Simulation summary

monoclinic La3Re2O10 (C2/m), -0.75% (001) biaxial strain by SevenNet-l3i5 (machine-learned potential) -> volume per atom 13.7 Å^3/atom; vs experimental value: unstrained La3Re2O10 (C2/m): volume 13.31 Å³/atom (diffraction)
In3GaAsSb3 (Pmm2) by PET-MAD-S 1.6 (machine-learned potential) -> volume per atom 31.7 Å^3/atom
rhombohedral silver bismuthate (R-3) by PBEsol -> volume per atom 14.4 Å^3/atom; vs experimental value: volume 14.81 Å³/atom (diffraction)
rhombohedral IrCo2NiSi8 (R3m) by PBE -> volume per atom 13.6 Å^3/atom
monoclinic Sn2GeSi5 (Cm) by PBEsol -> volume per atom 23.6 Å^3/atom
monoclinic HfTi2 (C2/m), under uniaxial strain of -1.2% in the [001] direction by PBE -> volume per atom 19.1 Å^3/atom
NaCl-type chromium monotelluride by r2SCAN -> volume per atom 23.6 Å^3/atom; vs experimental value: CrTe (P63/mmc): volume 21.31 Å³/atom (diffraction)
triclinic Zr3Ge3Si6N16 (P1) by PBEsol -> volume per atom 12.4 Å^3/atom
monoclinic Ga2PAs (Cm), under uniaxial strain of +3% in the [100] direction by GFN1-xTB (tight binding) -> volume per atom 23.5 Å^3/atom
rock-salt TiN (Fm-3m), +0.75% biaxial strain in the (001) plane by r2SCAN -> volume per atom 9.6 Å^3/atom; vs experimental value: unstrained TiN (Fm-3m): volume 9.49 Å³/atom (diffraction)
monoclinic BaLa2ZrO6 (P2_1/c), under uniaxial strain of -2% in the [010] direction by PBEsol -> volume per atom 16.8 Å^3/atom
rhombohedral TaCoAl10 (R-3), -2.4% (0001) biaxial strain by EAM (force field) (remark: doubtful: it relaxed to a cell whose proportions differ from the given one's by over 8%) -> volume per atom 15.8 Å^3/atom
orthorhombic In2Ga2PSb3 (Amm2), +2.4% (001) biaxial strain by r2SCAN+D3(BJ) -> volume per atom 29.8 Å^3/atom
trigonal In4AlGaSb6 (P3m1), -1.6% (0001) biaxial strain by PBE -> volume per atom 33.6 Å^3/atom
tetragonal PbAuOF (P4/nmm) by SevenNet-l3i5 (machine-learned potential) -> volume per atom 16.3 Å^3/atom
trigonal titanium dioxide (P3_121), +1% (0001) biaxial strain by PET-OMAD-S+D3(BJ) (machine-learned potential) -> volume per atom 17.3 Å^3/atom; vs experimental value: unstrained TiO2 (P42/mnm): volume 10.38 Å³/atom (diffraction)
ferroelectric lithium niobate by r2SCAN -> volume per atom 10.8 Å^3/atom; vs experimental value: volume 10.55 Å³/atom (diffraction)
orthorhombic ZrTi3O8 (Immm), -1% (001) biaxial strain by PBEsol -> volume per atom 10.8 Å^3/atom
tetragonal Ba2TiZrO6 (P4/mmm) by PBEsol+U -> volume per atom 13.6 Å^3/atom
CoCuSi4 (R-3m), +4.5% biaxial strain in the (0001) plane by BLYP -> volume per atom 15.5 Å^3/atom
monoclinic Ru4PdNi3Si4 (Pm) by r2SCAN -> volume per atom 12.4 Å^3/atom
Ga2AlNAs2 (Imm2) by PBEsol -> volume per atom 18.0 Å^3/atom
CdHgSSe (P3m1) by vdW-DF -> volume per atom 29.1 Å^3/atom
hexagonal MoSTe (P6_3mc) by vdW-DF2 -> volume per atom 24.8 Å^3/atom
tetragonal Ag2GaAlS4 (I-4), +1.6% (001) biaxial strain by PBEsol -> volume per atom 21.0 Å^3/atom
Hg2SSe (P3m1), +1% uniaxial strain along [0001] by Stillinger-Weber (force field) -> volume per atom 26.7 Å^3/atom
WTiMo2Te8 (Pmm2), +1.5% uniaxial strain along [100] by rev-vdW-DF2 -> volume per atom 25.7 Å^3/atom
B1 rubidium chloride, -1.5% (001) biaxial strain by PBEsol -> volume per atom 34.1 Å^3/atom; vs experimental value: unstrained RbCl (Fm-3m): volume 35.60 Å³/atom (diffraction)
tetragonal sodium lanthanum titanate (I-42m), +1.2% (100) biaxial strain by SevenNet-l3i5+D3(BJ) (machine-learned potential) -> volume per atom 11.7 Å^3/atom
orthorhombic K5Sr2P3 (Fmmm) by PBE -> volume per atom 34.3 Å^3/atom
rhombohedral indium (R-3m) by LDA -> volume per atom 25.1 Å^3/atom; vs experimental value: In (I4/mmm): volume 25.49 Å³/atom (diffraction)
FeB-type hafnium monosilicide by MACE-MPA-0 (machine-learned potential) -> volume per atom 17.0 Å^3/atom; vs experimental value: volume 16.97 Å³/atom (diffraction)